DFT results

1. Cr₃O₅ (space group C2/c): r2SCANh average volume per atom 10 Å³ per atom
2. RhCu₂O₂F (space group C2/m): r²SCAN average volume per atom 12 Å³ per atom
3. zinc oxide (space group Cmmm): r²SCAN average volume per atom 11 Å³ per atom; vs experimental value: ZnO (P63mc): volume = 11.90 Å³/atom (298 K, diffraction)
4. ZrSc₆Sr₇O₁₈ (space group R3̄): r²SCAN average volume per atom 15 Å³ per atom
5. CdAg₂GeO₄ (space group P1̄): r²SCAN average volume per atom 13 Å³ per atom
6. Al₄YN₅ (space group P2₁): r²SCAN average volume per atom 12 Å³ per atom
7. MoSnN₂ (space group P6₃/mmc): r2SCAN+rVV10 average volume per atom 13 Å³ per atom
8. Zn₂FeHf (space group P3m1): r²SCAN average volume per atom 15 Å³ per atom
9. GaInGe₂Te (space group Imma): r2SCAN+rVV10 average volume per atom 28 Å³ per atom
10. Zn₂Mn₃Ge₅ (space group Cmcm): r²SCAN average volume per atom 17 Å³ per atom
11. GeRu₂O₅ (space group Cmc2₁): r²SCAN average volume per atom 10 Å³ per atom
12. La6NbNi (space group P4/nmm): r²SCAN average volume per atom 33 Å³ per atom
13. AgNaSiF₆ (space group P3̄1c): r²SCAN average volume per atom 13 Å³ per atom
14. AgMn₅Ge₄ (space group P31m): r²SCAN average volume per atom 15 Å³ per atom
15. Ta₂Cu₂Se₅ (space group Cmcm): r2SCAN+rVV10 average volume per atom 20 Å³ per atom
16. Mn₆Ta₅TiC₂ (space group I4₁md): r²SCAN average volume per atom 14 Å³ per atom
17. TiTbLa₂O₆ (space group Pmc2₁): r2SCAN+U average volume per atom 14 Å³ per atom
18. RuTiS₃ (space group Pna2₁): r2SCAN+rVV10 average volume per atom 16 Å³ per atom
19. HgGeMoBr₆ (space group P4/nmm): r2SCAN+rVV10 average volume per atom 33 Å³ per atom
20. Zn3InSi (space group Pm): r²SCAN average volume per atom 18 Å³ per atom
21. VTiMg₂N₄ (space group I4̄m2): PBEsol average volume per atom 9 Å³ per atom
22. YC₃N₅ (space group P2₁/c): r²SCAN average volume per atom 10 Å³ per atom
23. CdMgSi (space group F4̄3m): r²SCAN average volume per atom 21 Å³ per atom
24. hexagonal pentavanadium trisilicide: PBEsol average volume per atom 13 Å³ per atom; vs experimental value: V5Si3 (I4/mcm): volume = 13.21 Å³/atom (diffraction)
25. NbBi₂O₅ (space group P2₁/c): r2SCAN+rVV10 average volume per atom 15 Å³ per atom
26. NiZnY₂Se₅ (space group P4̄m2): r2SCAN+rVV10 average volume per atom 23 Å³ per atom
27. Zn2Sc2O5 (space group Pnnm): r²SCAN average volume per atom 11 Å³ per atom
28. Ag₃Sc₂Sb₃ (space group R3c): r2SCAN+rVV10 average volume per atom 24 Å³ per atom
29. SnLa₂O₄ (space group P2₁/c): r2SCAN+rVV10 average volume per atom 18 Å³ per atom
30. IrAu₂Pt₂O₅ (space group P4₂/mmc): r²SCAN average volume per atom 13 Å³ per atom
31. NbBiSbSe₆ (space group C2): r2SCAN+rVV10 average volume per atom 27 Å³ per atom
32. In₂MgCaO₅ (space group Cmcm): r²SCAN average volume per atom 12 Å³ per atom